First-principles data

formula  symmetry  system  theory  remark  result  experiment
NaLi2VF6  P21/c  -  r²SCAN  -  net spin moment 0.20 μB per atom  -
HfO₄Sn  I4₁/a  -  MACE-MPA-0 (machine-learned potential)  -  energy relative to the P4̄m2 phase -29.24 meV atom⁻¹  -
NiSi₂  Fm3̄m  shear strain of +2.25% between the [001] and [110] directions  PBE  -  lowest ω_opt(Γ) (< 0 if imaginary) 287.9 1/cm  -
ordered MoS₁.₅Se₀.₅  -  2D sheet  WC  doubtful  valence band maximum below the vacuum level 5.90 eV  -
Ag₃Sn₂Zn₃  Pm  -  MACE-MPA-0 (machine-learned potential)  -  volume 19.6 Å³/atom  -
WMo5N6  C2/m  +2% uniaxial strain along [010]  PBEsol  -  density of states within about 0.4 eV of the Fermi energy 0.468 states/eV per atom; strain energy 5.926 meV atom⁻¹; tension-positive uniaxial stress 9.399 GPa  -
AgBiSe₂  P4/mmm  -  revPBE+D3(BJ)  -  formation enthalpy -0.17 eV per atom  AgBiSe2 (P-3m1): formation enthalpy -94.1 kJ/mol, or -0.244 eV/atom (298 K, EMF)
CdCl2-type Cl₂Co  -  uniaxial ε_[112̄0] = +1.6%, ε_⊥ = 0  r2SCAN+rVV10  -  net spin moment 1.00 μB per atom  -
hexagonal O₃W  P6/mmm  -  r²SCAN  -  ρ_calc 6.387 g/cm³; average nearest-neighbor distance ⟨d_NN⟩ 1.906 Å; a 7.404 Å; c-axis lattice parameter 3.808 Å; minimum nearest-neighbour distance for W 1.904 Å  a = 7.298, c = 3.899 Å (powder, diffraction); O3W (P21/c): density 7.27 g/cm³
LuTe₂Tl  R3̄m  -  PBE  -  volume 34.2 Å³/atom  -
CKNTe  Pbcm  -  PBEsol  -  volume 24.9 Å³/atom  -
MoNbO₈Ti₂  C2/m  -1% biaxial strain parallel to (010)  PBEsol  -  a 9.348 Å; unit-cell parameter b 5.912 Å; c-axis lattice parameter 4.676 Å; ρ_calc 5.304 g/cm³; average nearest-neighbor distance ⟨d_NN⟩ 1.964 Å; smallest first-neighbour distance of oxygen 1.955 Å  -
ordered Sn₂Ge₀.₅Si₀.₅O₄  P3m1  -  LDA  -  hole effective mass (harmonic mean over directions) 0.920 mₑ  -
Co₃Ru₃TaTi  P4mm  -  PET-OMat-S (machine-learned potential)  -  lowest ω_opt(Γ) (< 0 if imaginary) 114.4 1/cm  -
BiLi₂NbO₆  R3  -  mBJ  -  computed bandgap energy 2.64 eV  -
CGe₃  P4̄m2  -  PBEsol  -  isotropic shear modulus μ (Hill approximation) 62.92 GPa; polycrystalline Young's modulus (Hill) 157.6 GPa; C11 185.4 GPa; C12 66.23 GPa; C13 71.83 GPa; C33 165.5 GPa  -